| Crystal | Space group | System | Method | Calculated band-gap energy [eV] | measured |
|---|---|---|---|---|---|
| rock-salt MgO(1 1 0) surface | - | 10.4 Å film | DFT (LDA) | 1.95 | bulk MgO (rock-salt, Fm-3m): band gap = 7.8 eV (approximate) |
| monoclinic Ga2S2Se(0 1 0) surface | Cc, monoclinic | 13.1 Å film | HSE06@PBE | 2.44 | - |
| Ca4TeSe3 | Pm-3m | - | HSE06@PBE | 2.83 | - |
| 2H-SiC | P63mc | (10-10) surface, 8.0 Å film, hydrogen-capped | PBE+D3 | 3.11 | bulk SiC (2H, P63mc): band gap = 3.3 eV |
| rhombohedral CdO3Zr | R3c, rhombohedral | - | DFT-PBE | 2.68 | - |
| monoclinic LaO4Ta(0 1 0) surface | P2/c, monoclinic | 5.7 Å film | PBE0@PBE | 7.08 | - |
| HfNiSi | F-43m | (110) surface, 10.1 Å film | DFT-PBE | 0.00 | - |
| tetragonal Pb2Pd(1 0 1) surface | I4/mcm, tetragonal | 6.8 Å film | DFT-PBEsol | 0.00 | bulk Pb2Pd (I4/mcm): band gap = 0 eV (a metal, no gap) |
| cubic Ir3Mo(1 1 1) surface | Pm-3m, cubic | 8.9 Å film | DFT-PBE | 0.00 | - |
| trigonal InScSe3 | P3m1, trigonal | two-dimensional structure, 2 layers | DFT-r2SCAN | 0.00 | - |
| orthorhombic BaCO3(0 0 1) surface | Pnma, orthorhombic | 8.9 Å film | HSE06@PBE | 4.89 | - |
| AlN | F-43m | (110) surface, 4.6 Å film | HSE06@PBE | 2.90 | bulk AlN (zincblende, F-43m): band gap = 5.4 eV (0 K) |
| monoclinic ordered Ta0.5Nb0.5VSe5 | Cm, monoclinic | - | PBE+D3(BJ) | 0.29 | - |
| cubic MoRe2Ti(1 1 0) surface | Fm-3m, cubic | 8.8 Å film | r2SCAN+SOC | 0.00 | - |
| Hf3ZrSe8 | P-3m1 | - | rSCAN | 0.48 | - |
| tetragonal ordered Hf0.5Zr0.5O2(1 0 0) surface | I-4m2, tetragonal | 6.0 Å film | HSE06@PBE | 5.57 | - |